K2NiO2 (I4/mmm, no. 139) by r2SCAN+U => cell volume per atom 19.7 Å³/atom [measured: volume 20.06 Å³/atom (diffraction)]
Li2O6TeTi (Pnn2, no. 34) by HSE06 => theoretical energy gap 4.25 eV [measured: band gap 3.67 eV]
AgLaS3Sr (C2/m, no. 12) by HSE06 => theoretical minimum direct band gap 1.92 eV, theoretical band gap with SOC 1.90 eV
vysotskite (PdS) (P42/m) by r2SCAN+rVV10 => cell volume per atom 17.2 Å³/atom [measured: volume 17.08 Å³/atom (diffraction)]
V3Sb4 (C2/m) by r2SCAN => bulk modulus K 79 GPa
double perovskite barium indium niobate by the study of doping limits (r2SCAN, against HSE06's band edges) => n-type doping limit below the CBM 1.21 eV, p-type pinning energy relative to the VBM 1.09 eV, lower of the two doping limits, each measured into the gap from its band edge 1.09 eV
barium nickel tantalate (Ba3NiTa2O9) (P-3m1, no. 164) by r2SCAN => net magnetic moment μ 0.00 μB/atom
CsMn4S8 (R-3m, no. 166) by r2SCAN => mass per unit volume 2.92 g/cm³, E_compound − E_competing phases -24 meV/atom, cohesive energy of the solid 3.80 eV atom⁻¹, density of states at the Fermi level 0.28 per eV per atom
HfS3 (P21/m) by the study of doping limits (r2SCAN+rVV10, against HSE06's band edges) => n-type doping limit below the CBM -0.25 eV, p-type pinning energy relative to the VBM -0.49 eV
Cr7Ho8O32Ta (I-42m, no. 121) by r2SCAN+U (remark: 4f moments left out) => net magnetic moment μ 0.15 μB/atom
CsAsF6 (R-3) by HSE06 => theoretical minimum direct band gap 8.51 eV, theoretical band gap with SOC 8.38 eV
Ca2In8Pd (P4/mmm, no. 123) by r2SCAN => mass per unit volume 6.83 g/cm³, E_compound − E_competing phases 19 meV/atom, cohesive energy of the solid 2.94 eV atom⁻¹, density of states at the Fermi level 0.39 per eV per atom
LaOF (F-43m) by HSE06 => theoretical minimum direct band gap 6.74 eV, theoretical band gap with SOC 6.67 eV, mass per unit volume 6.13 g/cm³, E_compound − E_competing phases 60 meV/atom [measured: LaOF (phase not stated): density 6.02 g/cm³]
O15PZn16 (Cm, no. 8) by B3LYP => cell volume per atom 12.7 Å³/atom
NiPdSi (P-62m) by r2SCAN, for its lowest face => E_surf 1.72 J m⁻², electron work function 4.96 eV
MnScSi (Pnma, no. 62) by r2SCAN => maximum local magnetic moment 3.37 μ_B, net magnetization 0.00 T, absolute spin polarisation at the Fermi level 0.00 %, E(lowest non-FM order) − E(FM) -121 meV per magnetic atom
AsSbSe3 (P2_1/c, no. 14) by r2SCAN => cell volume per atom 29.8 Å³/atom
wurtzite indium nitride by the study of doping limits (r2SCAN, against HSE06's band edges) => n-type doping limit below the CBM -2.95 eV, p-type pinning energy relative to the VBM 0.18 eV, higher of the two doping limits, each measured into the gap from its band edge 0.18 eV
CaFe2P2 (I4/mmm, no. 139), ISPIN = 1 by r2SCAN+rVV10 => cell volume per atom 14.2 Å³/atom [measured: CaFe2P2 (I4/mmm): volume 14.84 Å³/atom (diffraction)]
KLi2PTe4 (I-42m, no. 121) by DD-r2SCANH with spin-orbit coupling => bandgap difference (lowest direct − fundamental, DD-r2SCANH) 0.00 eV
CaPtSi (P2_1/c, no. 14), neutral missing Ca atom (VCa), Ca-rich regime by r2SCAN => E_form 2.89 eV
PrZrO2N (P21/c) by r2SCAN => mass per unit volume 6.63 g/cm³, E_compound − E_competing phases 27 meV/atom
Ti6SiN4 (Cmcm) by r2SCAN => elongation of the Wulff polyhedron 1.31, flatness of the equilibrium crystal habit 1.051, relative area of the most exposed facet family in the Wulff construction 56 %, surface energy weighted by Wulff facet area fractions 1.78 J m⁻², formation energy at a particle size of 5 nm -1.446 eV atom⁻¹, particle sphericity from the Wulff construction 0.86
2H-tantalum ditelluride (P6_3/mmc, no. 194) by r2SCAN+rVV10 (remark: the magnetic order is undecided) => maximum local magnetic moment 0.45 μ_B, net magnetization 0.00 T, absolute spin polarisation at the Fermi level 0.00 %, E(lowest non-FM order) − E(FM) 0.0 meV per magnetic atom
face-centered cubic hafnium by r2SCAN => cell volume per atom 22.4 Å³/atom [measured: Hf (P63/mmc): volume 22.35 Å³/atom (diffraction)]
Dy3InSe2 (P-3m1, no. 164), (01-12) facet by r2SCAN+rVV10 => γ_surf 0.82 J m⁻²
B1 lutetium nitride by r2SCAN => net magnetic moment μ 0.00 μB/atom
orthorhombic zinc germanium nitride by HSE06 => theoretical minimum direct band gap 3.21 eV, theoretical band gap with SOC 3.21 eV [measured: band gap 3.2 eV (powder, diffuse reflectance at room temperature), band gap 3.4 eV (beta-NaFeO2-type orthorhombic, powder, UV-vis diffuse reflectance)]
Br32Cd7HgIn16 (C2/m, no. 12), (100) facet by r2SCAN => γ_surf 0.10 J m⁻²
PdTi3Zn2 (P4mm, no. 99) by r2SCAN+rVV10 (remark: the magnetic order is undecided) => maximum local magnetic moment 0.17 μ_B, net magnetization 0.03 T, absolute spin polarisation at the Fermi level 4 %, E(lowest non-FM order) − E(FM) 0.0 meV per magnetic atom
half-Heusler CdLiP by r2SCAN => ΔE_f -0.57 eV atom⁻¹
Ti6PtSn (Pm-3) by r2SCAN => mass per unit volume 7.44 g/cm³, E_compound − E_competing phases 24 meV/atom, cohesive energy of the solid 5.13 eV atom⁻¹, density of states at the Fermi level 1.00 per eV per atom